Simulation summary

DFT (PBE) run on HgCd3S4 [Cm] finished: ρ = 5.249 g cm⁻³, ⟨d_NN⟩ = 2.572 Å, lattice constant a = 15.54 Å, unit-cell edge length b = 4.214 Å, unit-cell parameter c = 7.289 Å, conventional unit cell angle β = 118.0 °
DFT (PBE) run on Li6NBr3 [#225] finished: ρ = 2.684 g cm⁻³, ⟨d_NN⟩ = 2.233 Å, lattice constant a = 9.007 Å, smallest separation between any lithium atom and another atom = 1.904 Å [observed: a = 8.928 Å (powder X-ray diffraction)]
DFT-LDA run on TaNbO5 [Pm], at 12 GPa finished: ρ = 7.296 g cm⁻³, ⟨d_NN⟩ = 1.884 Å, min. Ta–1NN distance = 1.873 Å, ΔV/V_0 = -14.00 %
DFT (PBE) run on CSi7 [#215] finished: ρ = 2.472 g cm⁻³, ⟨d_NN⟩ = 2.139 Å, lattice constant a = 5.194 Å, ⟨d_NN⟩ (C site, 4-fold coordination) = 2.021 Å
DFT (PBEsol) run on ruthenium platinum nickel silicide (RuPt2Ni3Si3) [#38] finished: ρ = 11.29 g cm⁻³, ⟨d_NN⟩ = 2.315 Å, lattice constant a = 3.582 Å, unit-cell edge length b = 9.996 Å, unit-cell parameter c = 6.173 Å, ⟨d_NN⟩ (Pt site, 15-fold coordination) = 2.790 Å
DFT (PBE) run on strontium calcium hafnium oxide (SrCaHf2O6) [#121] finished: ρ = 7.141 g cm⁻³, ⟨d_NN⟩ = 2.174 Å, lattice constant a = 5.710 Å, unit-cell parameter c = 8.281 Å, ⟨d_NN⟩ (Hf site, 6-fold coordination) = 2.081 Å
r2SCAN meta-GGA run on lanthanum scandium oxide (LaScO3) [#167] finished: ρ = 5.793 g cm⁻³, ⟨d_NN⟩ = 2.145 Å, lattice constant a = 5.765 Å, unit-cell parameter c = 13.86 Å, ⟨d_NN⟩ (La site, 3-fold coordination) = 2.365 Å [observed: LaScO3 (perovskite, Pnma): density 5.786 g/cm³ (from unit-cell volume)]
DFT (PBEsol) run on Sr2Mn2ZnSn3 [I4mm] finished: ρ = 5.699 g cm⁻³, ⟨d_NN⟩ = 2.835 Å, lattice constant a = 4.221 Å, unit-cell parameter c = 23.11 Å, average first-shell bond length around the Sn site = 3.150 Å
r2SCAN meta-GGA run on ordered Nb0.75Ta0.25Si2 [#21] finished: ρ = 6.484 g cm⁻³, ⟨d_NN⟩ = 2.542 Å, lattice constant a = 8.477 Å, unit-cell edge length b = 8.642 Å, unit-cell parameter c = 4.784 Å, ⟨d_NN⟩ (Nb site, 10-fold coordination) = 2.719 Å
r2SCAN meta-GGA run on magnesium copper oxide (Mg3CuO4) [#221], under biaxial strain of -0.5% in the (001) plane finished: ρ = 4.545 g cm⁻³, ⟨d_NN⟩ = 2.086 Å, min. Cu–1NN distance = 2.086 Å, longest Cu–neighbour distance in the first coordination sphere = 2.104 Å, ε_zz (z normal to the (001) plane) = 0.388 %
rVV10 run on bunsenite (NiO) (remark: not the ground state) finished: ρ = 6.484 g cm⁻³, ⟨d_NN⟩ = 2.123 Å, lattice constant a = 4.245 Å, ⟨d_NN⟩ (Ni site, 3-fold coordination) = 2.123 Å [observed: density 6.67 g/cm³ (cubic, 298 K), a = 4.17 Å (cubic, 273 K)]
DFT (PBEsol) run on rubidium niobium oxide (Rb3NbO8) [#121] finished: ρ = 4.004 g cm⁻³, ⟨d_NN⟩ = 1.860 Å, lattice constant a = 7.058 Å, unit-cell parameter c = 7.947 Å, average first-shell bond length around the Rb site = 3.032 Å [observed: a = 7.061, c = 8.063 Å (single crystal, single-crystal X-ray diffraction)]